Computed values

HISS run on Cu2PS4 [I-42m], As substituting for P, 1 in 8 (remark: doubtful: it relaxed to a cell whose proportions differ from the given one's by over 8%) finished: density of states within about 0.4 eV of the Fermi energy = 0.488 states/eV per atom
DFT (PBEsol) run on triclinic CaGe2O5, As_O (site 1 of 5), sublattice concentration 1/20 (remark: doubtful) finished: theoretical largest Eg near the Fermi energy = 0.373 eV
mBEEF run on beta-PbO2 [P42/mnm], C substituting for O, 1 in 16 finished: theoretical HOMO-LUMO energy gap ΔEHL = 0.000 eV
r2SCAN meta-GGA run on TaVAl [Imma], Ta_V^{0}, 36 atoms per supercell finished: mean radial shift ⟨Δr⟩ of the defect's first neighbours (negative if inward) = 0.068 angstrom, max. displacement of host atoms = 0.088 angstrom
r2SCAN+SOC run on CaIrAl4Si2 [P4/mmm], Mg substituting for Ca, 1 in 4 finished: density of states within about 0.4 eV of the Fermi energy = 0.199 states/eV per atom
r2SCAN meta-GGA run on ordered Si0.5Sn0.5 [Imm2], V_Si^{0} (site 1 of 5), 30 atoms per supercell finished: mean radial shift ⟨Δr⟩ of the defect's first neighbours (negative if inward) = -0.255 angstrom, max. displacement of host atoms = 0.269 angstrom
r2SCAN+rVV10 run on AuCu6Sn5 [P-6m2], Pt_Cu (site 1 of 3), sublattice concentration 1/18 finished: density of states within about 0.4 eV of the Fermi energy = 0.339 states/eV per atom
HSE06 hybrid DFT run on (0 1 0)-oriented YC surface [C2/m], slab thickness = 3.5 Å finished: workfunction = 2.62 eV
PBE0@PBE run on WSSe [P-6m2] finished: theoretical largest Eg near the Fermi energy = 1.874 eV, theoretical HOMO-LUMO energy gap ΔEHL = 1.874 eV [measured: WSSe (P3m1): optical gap = 1.9 eV (film, 1 layer, 0 K, photoluminescence)]
r2SCAN-L run on SrCO3 [P21/m] finished: hole conductivity effective mass (directional harmonic mean) = 2.103 m₀
HSE06 hybrid DFT run on WCo2Ni, film, in (100) orientation,, ~9 Å slab cut parallel to {110} of the tetragonal parent structure, with Pt occupying the outermost Co sites finished: workfunction = 5.38 eV
r2SCAN+D3(BJ)-ATM+SOC run on (1 0 0)-oriented SrMg2SnSi surface [I4mm], slab thickness = 6.9 Å finished: E_surf = 1.02 J m⁻²
HSE06 hybrid DFT run on K3H2GeNO3 [P-1], neutral N vacancy, 40-atom cell finished: theoretical largest Eg near the Fermi energy = 4.168 eV, theoretical HOMO-LUMO energy gap ΔEHL = 0.393 eV, net spin magnetic moment per cell = 1 Bohr magnetons, maximum site-projected spin moment = 0.034 Bohr magnetons
DFT (PBEsol) run on Ti6Ir7Al16 [Fm-3m], Ga_Al (13-fold site), sublattice concentration 1/16 finished: ΔE_sub = 0.57 eV
HSE06 hybrid DFT run on BaCu2GeS3Se [P1], neutral S vacancy (site 3 of 3), 32-atom cell, from the pure elements (remark: doubtful: it includes the strain energy of another functional's geometry) finished: defect formation energy = 1.69 eV
r2SCAN meta-GGA run on (10-10)-oriented ZrNi2Si surface [P63/mmc], slab thickness = 10.2 Å finished: density of states within about 0.2 eV of the Fermi energy = 0.742 states/eV per atom